Calculated properties

InAlO3 in R3c, (11-20) surface, 10.2 Å film by LDA => EA 4.96 eV
orthorhombic Ge1 Sn1 in Pmma, #51 by PBEsol => formation enthalpy 0.06 eV per atom
layered hexagonal aluminium nitride by PBEsol => cell parameter a 3.302 angstrom, c-axis lattice parameter 4.140 angstrom
hexagonal Ga1 In1 S2 in P63mc, #186, atomically thin sheet, 2 ML by PBE+D3(BJ) (remark: doubtful) => valence band maximum below the vacuum level 5.71 eV
ZnO in P42/mnm, (100) surface, 5.5 Å film by PBEsol => calculated band gap 1.37 eV; vs lab value: bulk ZnO (hexagonal, P63mc): band gap 3.3 eV
trigonal As1 In2 N1 in P3m1, #156, (11-20) surface plane, 3.9 Å thin film by PBEsol => EA 3.78 eV
Zr3Si2 in P4/mbm by PET-OMat-S (machine-learned potential) => formation enthalpy -0.89 eV per atom; vs lab value: formation enthalpy -92 kcal/mol (tetragonal)
Y2ScInN4 in I-4m2, Si substituting for N (next to 1 In, 2 Sc and 3 Y), 1 in 16 by r2SCAN0 (remark: doubtful) => cell spin magnetic moment 0.500 Bohr magnetons, largest atomic spin magnetic moment 0.108 Bohr magnetons
monoclinic yttrium orthoniobate (YNbO4) in P2/c, #13, neutral missing O atom (4-fold site), 24-atom supercell by SCAN => calculated maximum gap around the Fermi energy 2.415 eV, calculated ε(lowest unoccupied) − ε(highest occupied) 1.138 eV; vs lab value: undoped YNbO4 (C2/c): band gap 4.1 eV (powder, absorption edge and luminescence excitation)
rhombohedral Mg1 S2 in R-3m, #166 by PBE => formation enthalpy -0.85 eV per atom
trigonal Al2 Ga1 in P-3m1, #164 by PBEsol => cell parameter a 2.883 angstrom, c-axis lattice parameter 6.940 angstrom
rhombohedral Al1 In1 N2 in R-3m, #166, (11-20) surface plane, 6.2 Å thin film by PBEsol => WF 4.68 eV
monoclinic S1 Se1 Sn1 in P2/m, #10, atomically thin sheet, layer number N = 1 by PBE+D3(BJ) => cleavage energy E_cl 0.34 J/m2
trigonal C1 Ge1 O8 Si2 in P3, #143 by MS2 (remark: doubtful: it includes the strain energy of another functional's geometry) => mixing energy relative to GeSiO4 and CSiO4 in the P321 structure -73.07 meV/atom
Ti8Si7Ge in P2/m, neutral Ti vacancy (site 2 of 4), 32-atom cell, from the pure elements by PET-OMat-S (machine-learned potential) => defect formation energy 1.60 eV
FeB-type TiSi in Pnma, (001) surface, 9.9 Å film by rev-vdW-DF2 (remark: doubtful: it includes the strain energy of another functional's geometry) => surface energy 2.69 J/m2
SrAgAu4 in Cmmm by PBEsol => atomic volume 21.0 Å³/atom
CsCl-type ScAg, (1 1 0) surface plane, 4.9 Å thin film by r2SCAN+rVV10 => average DOS within approximately ±0.2 eV of the Fermi level 1.055 states/eV per atom
hexagonal Be3 Ga1 in P-6m2, #187, neutral missing Ga atom, 48-atom supercell by PBEsol => average DOS within approximately ±0.4 eV of the Fermi level 0.224 states/eV per atom
monoclinic carborundum (SiC) in Pm, #6, N dopant on a C site (site 2 of 6), 1/12 substitution by PBE => average DOS within approximately ±0.4 eV of the Fermi level 0.037 states/eV per atom
orthorhombic Ge1 Si1 Ti2 in Pmn21, #31, (1 0 0) surface plane, 7.3 Å thin film by PBEsol => average DOS within approximately ±0.2 eV of the Fermi level 0.722 states/eV per atom
rhombohedral Pd1 Pt1 Te2 in R3m, #160, neutral Pd self-interstitial, 28-atom supercell by LDA => average DOS within approximately ±0.4 eV of the Fermi level 0.486 states/eV per atom
B2 iron rhodium in Pm-3m, #221, (1 1 0) surface plane, 4.3 Å thin film by PBE => ⟨d_NN⟩ 2.522 angstrom, film thickness (nucleus to nucleus) 2.127 angstrom, minimum interatomic distance 2.522 angstrom
monoclinic Ni3 Pt1 Si4 in Pm, #6, Co dopant on a Ni site (site 2 of 3), 1/12 substitution by optB88-vdW => average DOS within approximately ±0.4 eV of the Fermi level 0.288 states/eV per atom